First-principles data

formula & space group & system & expt. & method & remark & result \\
\hline
ordered YIn$_{0.5}$Ga$_{0.5}$O$_3$ & P$\bar{6}$m2, #187 & +1% [11$\bar{2}$0] uniaxial strain & - & r²SCAN & - & volume per atom 13.3 Å³ per atom \\
NaYBi$_6$ & P4/mmm, #123 & - & - & revPBE & doubtful: it relaxed to a cell whose proportions differ from the given one's by over 8% & volume per atom 31.8 Å³ per atom \\
ordered Zr$_{0.25}$Hf$_{0.75}$O$_2$ & Cmmm, #65 & under +1.8% shear between [001] and [100] & - & GGA-PBE & - & calculated bandgap energy 3.73 eV \\
tetragonal PbTiO$_3$ & - & (100) biaxial strain, ε = +0.75% & unstrained PbTiO3 (P4mm): volume 12.67 Å³/atom (158 K, diffraction) & GGA-PBEsol & - & volume per atom 12.8 Å³ per atom \\